Task: estimate the PET-OMat-S (machine-learned potential) result for tantalum diboride (P63/mmc).
Answer: lowest optical phonon at the zone centre (negative if imaginary) 85.46 cm⁻¹

Task: estimate the DFT-PBEsol result for HfPb2GeO8 (Cmmm).
Answer: calculated band gap 0.36 eV

Task: estimate the MACE-MPA-0 (machine-learned potential) result for CsMgZn3Sb3 (Pmm2).
Answer: volume 30.1 Å³/atom

Task: estimate the M06-SX result for chalcopyrite MgSiP2 (I-42d).
Answer: calculated smallest direct gap 1.996 eV
In experiments on MgSiP2 (I-42d), the band gap is 2.34 eV (chalcopyrite, UV-vis-NIR transmittance).

Task: estimate the DFT-HSE06 result for Zn2SnGeO6 (R3).
Answer: volume 10.6 Å³/atom

Task: estimate the DFT-HSE06 result for TiTaNb6 (Amm2) (on the lattice of TiTaW6).
Answer: calculated band gap 0.00 eV

Task: estimate the WC result for Ag7Cu (Fmmm).
Answer: volume 16.3 Å³/atom

Q: What does BEEF-vdW give for cubic Mn2RuSn (F-43m)?
A: The volume is 15.8 Å³/atom.

Q: What does DFT-r2SCAN give for RbBe2F5 (C2) (shear strain of +4.5% between the [010] and [100] directions)?
A: The energy relative to the unstrained cell is 1.801 meV/atom and the shear stress is 0.915 GPa.

Task: estimate the DFT (LDA) result for MoNi (P21/m) (remark: doubtful).
Answer: mean Fermi velocity 3.372 10⁵ m/s

Task: estimate the DFT-PBEsol result for BaSrAgBi (F-43m) (biaxially strained by +3% in the (111) plane).
Answer: volume 34.6 Å³/atom

Q: What does DD-r2SCANH give for zinc-blende beryllium monosulfide (F-43m) (under biaxial strain of +3% in the (001) plane, other dimensions fixed)?
A: The calculated smallest direct gap is 7.098 eV.

Task: estimate the SCAN+rVV10 result for LaSc3S4 (Pm-3m) (-1.5% biaxial strain in the (001) plane).
Answer: volume 19.4 Å³/atom

Q: What does EAM (force field) give for PdNi8 (I4/mmm)?
A: The shear modulus (Hill average) is 75.66 GPa, the Young's modulus (Hill average) is 198.3 GPa, the elastic constant C11 is 295.6 GPa, the elastic constant C12 is 81.03 GPa, the elastic constant C13 is 145.7 GPa and the elastic constant C33 is 232.7 GPa.

Task: estimate the DFT-r2SCAN result for SrBi2HfO6 (R3) (P = 4 GPa).
Answer: lattice constant a 5.965 Å, density 8.652 g/cm³, mean distance to the nearest neighbour 2.163 Å and mean distance from the Hf site to its 6 nearest neighbours 2.101 Å

Q: What does DFT (LDA) give for Cs2KIn2I5 (C2/m)?
A: The formation energy is -1.38 eV/atom.